First-principles data

Formula, Space group, Case, Functional, Remark, Result, expt.
LaRuFeP2(100) slab, I-4m2, 7.8-Å-thick slab, HISS, -, N(E) within ~0.2 eV of EF 0.373 states/eV per atom, -
PtNi3Al4(100) slab, I4/mmm, 6.2-Å-thick slab, r2SCAN, -, E_vac − EF 4.85 eV, -
KSrNb2O6F, Immm, "Ti(Nb) center, on 1 of 8 sublattice sites", r2SCAN+D3(BJ)-ATM, doubtful, total spin magnetic moment of the cell 0.333 Bohr magnetons; largest local spin magnetic moment μ_spin 0.039 Bohr magnetons, -
Ca3LaPt8, P3m1, "neutral V(Pt) center (site 1 of 4), 36-atom supercell", HSE06, -, N(E) within ~0.4 eV of EF 0.403 states/eV per atom, -
orthorhombic magnesium germanium nitride, -, "Bi(Mg) center, 12.5% Bi-doped", vdW-DF-C09, -, total spin magnetic moment of the cell 1 Bohr magnetons; largest local spin magnetic moment μ_spin 0.447 Bohr magnetons, -
pyrite-type palladium diselenide, -, "Nb(Pd) center, on 1 of 8 sublattice sites", HSEsol, -, N(E) within ~0.4 eV of EF 0.460 states/eV per atom, -
ScBiRu2O6, R3, "Mg(Sc) center, on 1 of 4 sublattice sites", r2SCAN+SOC, doubtful: it includes the strain energy of another functional's geometry, ΔE_sub 2.56 eV, -
AgNbSe3, Cmcm, -, PBEsol, -, formation energy from the elements -0.57 eV/atom, -
ScBiS2, P1, "neutral V(S) center (site 2 of 4), 32-atom supercell", r2SCAN, doubtful: a reported test of magnetic order or of stability may not show what is said of it, max. displacement of host atoms 1.659 angstrom, -
Ti2TaRu6Al3, P-3m1, "(10-10) surface, 7.4 Å film", r2SCAN, -, N(E) within ~0.2 eV of EF 0.683 states/eV per atom, -
B-Ta2O5, C2/c, -, PBEsol, -, volume 12.0 A^3/atom, Ta2O5 (Pmmm): volume 12.73 Å³/atom (diffraction)
HfCrP, -, "(001) slab, approx. thickness 8 Å, Fe instead of the outermost Hf", LDA, doubtful, E_vac − EF 4.93 eV, -
alumina, Cm, -, PBEsol+D3(BJ), -, theoretical widest gap in the density of states around EF 4.241 eV; theoretical energy gap between occupied and unoccupied states 4.241 eV, Al2O3 (phase not stated): band gap 8.8 eV (approximate)
Hf3TiBi2P2, P3m1, "Ge(Bi) center (next to 6 Hf), on 1 of 8 sublattice sites", r2SCAN, -, cell parameter a 3.783 angstrom; unit cell dimension c 13.14 angstrom; average nearest-neighbor distance at the 6-coordinate dopant site 2.833 angstrom; ΔV_atom/V_atom -1.406 %, -
Pb6SnSe4Te3, Cm, "neutral Te(Se) center (site 2 of 4), supercell size: 42 atoms, reference: pure elements", r2SCAN, -, energy of formation 0.36 eV, -
Mg4HfZrFe2Rh8, I4/mmm, -, SOGGA, -, magnetization M 0.53 Bohr magnetons per atom, -